Computed values

At the PBEsol+U level, LiLa2AgO2S2 [No. 115] shows a reciprocal of the direction-averaged inverse hole effective mass of 0.615 m0. According to RPA@r2SCAN, CoNiAl2 [No. 38] (remark: doubtful: it includes the strain energy of another functional's geometry) has a formation energy per atom of -0.30 eV atom⁻¹. According to vdW-DF-cx, KCdN3O6 [No. 146] has an average volume per atom of 13.7 Å³/atom. When KCdN3O6 (R3) is measured, the volume is 13.80 Å³/atom (diffraction). According to MACE-MPA-0 (machine-learned potential), LuGeSi [Cmcm] has a Hill-averaged shear modulus GH of 54.83 GPa, an E_Hill of 136.5 GPa, a ν (Hill average) of 0.245, a polycrystalline P-wave velocity of 4.543 km s⁻¹, a polycrystalline transverse sound velocity of 2.641 km s⁻¹ and a ΘD (elastic) of 324.6 K.